LaLi2LuTe4 (No. 10) was studied in PET-MAD-S 1.6 (machine-learned potential), where its shear modulus (VRH average) equals 18.07 GPa, its Young's modulus (Voigt–Reuss–Hill average) equals 45.96 GPa, its ν_VRH equals 0.272, its vL (polycrystal) equals 3.119 km s⁻¹, its vt (polycrystal) equals 1.747 km s⁻¹ and its Debye characteristic temperature from elastic data equals 187.6 K.
RhTa3 (No. 225) was studied in r²SCAN, where its V/N equals 17 Å^3/atom.
Within PBEsol, AuGeSr2 (No. 38) is found to have an average DOS within approximately ±0.2 eV of the Fermi level of 0.635 states/eV per atom, an average Fermi velocity of 3.418 10⁵ m/s, a shear modulus (VRH average) of 18.87 GPa, a Young's modulus (Voigt–Reuss–Hill average) of 49.11 GPa, an isotropically averaged Drude plasma energy of 2.967 eV and a ρ × λ (directional average) of 24.40 10⁻¹⁶ Ω m².
Within PBEsol, Ge2Si3 (No. 160) is found to have a lowest ω_opt(Γ) (< 0 if imaginary) of 58.41 cm⁻¹.
Within PBEsol+SOC, CN3Ta4 (No. 25) is found to have a calculated Eg of 0.0 eV.
Measurements on Te (P3121) find a band gap of 0.32 eV (300 K, direct). Within QSGW, Te (No. 152) is found to have a calculated Eg of 1.2 eV.
Within PBEsol, CuO5Sr3Zn (No. 44) (remark: doubtful: the cell and its end members may not have kept one structure) is found to have an enthalpy of mixing ΔH_mix from the Immm end members Sr3Cu2O5 and Sr3Zn2O5 of -10.79 meV atom⁻¹.
Within PBEsol, Ga4AlP2As3 (R3m) (remark: without LO-TO splitting) is found to have a highest-frequency Γ mode without LO–TO splitting of 414 cm⁻¹.
Within WC, Mg3ZnO4 (Pm-3m) (-4.5% uniaxial strain along [111], other dimensions held) is found to have a calculated Eg of 2.5 eV.
BiI2PTe2 (No. 6) was studied in N12 (remark: doubtful: it includes the strain energy of another functional's geometry), where its enthalpy of formation equals -0.1 eV per atom.
As measured, unstrained Ba3In2O6 (I4/mmm) has a volume of 17.33 Å³/atom (diffraction). Within MACE-MPA-0 (machine-learned potential), Ba3In2O6 (I4/mmm) (+1% uniaxial strain along [110]) is found to have a V/N of 18 Å^3/atom.
AuLiSi2Sr (No. 119) was studied in r2SCAN+SOC, where its enthalpy of formation equals -0.5 eV per atom.
When CaF2 (Fm-3m) is measured, a = 5.4 Å (X-ray diffraction) and the density is 3.18 g/cm³ (CaF2 type). fluorite CaF2 was studied in HSE06, where its lattice parameter a equals 5.468 Å, its crystallographic density Dx equals 3.173 g/cm^3, its average nearest-neighbour interatomic distance equals 2.368 Å and its average distance between Ca and its 8 nearest neighbours equals 2.368 Å.
AlNi2Sc (No. 123) was studied in HSE06, where its calculated Eg equals 0.0 eV.
Within PBEsol, Ca2DyO3 (No. 164) is found to have an average DOS within approximately ±0.2 eV of the Fermi level of 0.907 states/eV per atom, a spin polarization ratio near the Fermi energy of -84.52 % and a maximum local spin moment of 4.528 μ_B.
BaH6NiZn (No. 187) was studied in r²SCAN, where its lowest ω_opt(Γ) (< 0 if imaginary) equals 105.6 cm⁻¹.